## bcc Fe in Im-3m
CHGNet 0.3.0 (machine-learned potential) results
V/N: 11.5 Å³ per atom
measured: volume 11.70 Å³/atom (8 K, diffraction)

## tetragonal SnZrSrBaO6 in No. 123
rigid-ion Morse (force field) results
V/N: 14.2 Å³ per atom